Simulation summary

TiSnS₃Se (space group Imm2), (110)-oriented surface, 15.1 Å thin film
functional: DFT (PBEsol)
VBM depth below vacuum: 5.95 eV

SrSnO₃ (strontium stannate) (space group R3̄c), (112̄0)-oriented surface, 8.6 Å thin film
functional: HSE06 hybrid DFT
VBM depth below vacuum: 7.11 eV
measured: SrSnO3 (Pnma): ionisation energy 7.923 eV (film, 11 nm, in situ UPS)

Lu₂MoO₆ (space group I4̄2m), (101)-oriented surface, 3.9 Å thin film
functional: DFT (PBEsol)
VBM depth below vacuum: 6.66 eV

ScTeI (space group Pmmn), sheet, 1 layer
functional: r²SCAN+rVV10
VBM depth below vacuum: 5.45 eV

Cs₂RbScF₆ (space group Fm3̄m), (110)-oriented surface, 9.9 Å thin film
functional: r2SCAN meta-GGA
VBM depth below vacuum: 7.55 eV

AgCl (silver chloride) (space group P4₂/mnm), (100)-oriented surface, 3.5 Å thin film
functional: DFT (PBEsol)
VBM depth below vacuum: 5.55 eV
measured: AgCl (Fm-3m): ionisation energy 6 eV (photoemission threshold)

Cs₂NiH₄ (space group I4/mmm), (100)-oriented surface, 15.2 Å thin film
functional: HSEsol
VBM depth below vacuum: 4.15 eV

InCu₃O₂ (space group Cmce), (110)-oriented surface, 6.9 Å thin film
functional: vdW-DF-cx
VBM depth below vacuum: 4.65 eV

fluorite calcium fluoride, (311)-oriented surface, 8.2 Å thin film
functional: DFT (PBEsol)
VBM depth below vacuum: 7.05 eV
measured: CaF2 (Fm-3m): ionisation energy 11.96 eV (printed as work function, counted from valence band top)

MgBi₂Te₄ (space group R3̄m), two-dimensional (2D) nanosheet, 1-layer slab
functional: DFT-LDA
VBM depth below vacuum: 5.37 eV

InGaSTe (space group P-3m1), sheet, 1 layer
functional: OFR2
remark: doubtful
VBM depth below vacuum: 5.03 eV

Mg₃BN₃ (magnesium boron nitride) (space group P4/mmm), (110)-oriented surface, 6.5 Å thin film
functional: TPSS
VBM depth below vacuum: 3.84 eV

Al₃As₂Sb (space group Pmn2₁), (100)-oriented surface, 12.4 Å thin film
functional: r²SCAN+rVV10
VBM depth below vacuum: 5.45 eV

SrGaAlSe₄ (space group P4/nbm), (101)-oriented surface, 12.0 Å thin film
functional: PBEsol+D3
VBM depth below vacuum: 5.61 eV

Bi₂Sb₄SeTe₈ (space group C2/m), two-dimensional (2D) nanosheet, 1-layer slab
functional: HSE06+D3(BJ)
VBM depth below vacuum: 5.29 eV

W₃Mo₂S₁₀, two-dimensional (2D) nanosheet
functional: r²SCAN+rVV10
VBM depth below vacuum: 6.05 eV